Calculated properties

AlBN2 (Imm2), -0.8% uniaxial strain along [010] by r2SCAN+D3(BJ) → volume 9.4 Å³/atom
K2TaSbO6 (Fm-3m) by r²SCAN (remark: without LO-TO splitting) → maximum zone-center phonon frequency (no LO-TO splitting) 887 cm-1
rhombohedral AgSbTi$_{2}$O$_{6}$ (R3, no. 146) by optB88-vdW → E$_{f}$ -2.40 eV/atom
Ga4Se3S (P3m1), -2.4% biaxial strain in the (0001) plane by SevenNet-l3i5+D3(BJ) (machine-learned potential) → lowest zone-center optical phonon frequency (negative if imaginary) 16.95 cm-1
PbCd2Se3 (P-3m1) by GGA-PBE → ρ 7.213 g cm⁻³, mean nearest-neighbour (NN) spacing 2.915 Å, unit cell dimension a 4.170 Å, lattice constant c 10.22 Å, average distance from the Cd site to its 6 nearest neighbors 2.891 Å
rock-salt YS (Fm-3m) by PW91 → volume 21.2 Å³/atom [experiment: volume = 20.65 Å³/atom (diffraction)]
monoclinic TiZr$_{5}$N$_{6}$ (C2/m, no. 12) by GGA-PBE → average distance from the Ti site to its 6 nearest neighbors 2.232 Å
cubic perovskite BaNbO$_{3}$ by CHGNet 0.3.0 (machine-learned potential) → volume 14.3 Å³/atom [experiment: volume = 13.18 Å³/atom (diffraction)]
YAlO3 (R32) by MACE-MPA-0 (machine-learned potential) → elastic stiffness coefficient c$_{44}$ 68.86 GPa
Ta2O5 (C2/m) by GGA-PBEsol → average distance from the Ta site to its 6 nearest neighbors 1.991 Å
rhombohedral MgZnGe$_{2}$O$_{6}$ (R3, no. 146), -2.4% uniaxial deformation along [11$\bar{2}$0] by rigid-ion Morse (force field) → volume 9.7 Å³/atom
PbBi2TiO6 (R3), -1% biaxial strain in the (0001) plane by GGA-PBEsol → unit cell dimension a 5.817 Å, lattice constant c 15.23 Å, ρ 8.586 g cm⁻³, mean nearest-neighbour (NN) spacing 2.090 Å, shortest O–neighbor distance in the first coordination shell 1.884 Å, longest O–X distance (X = first-shell neighbor) 2.718 Å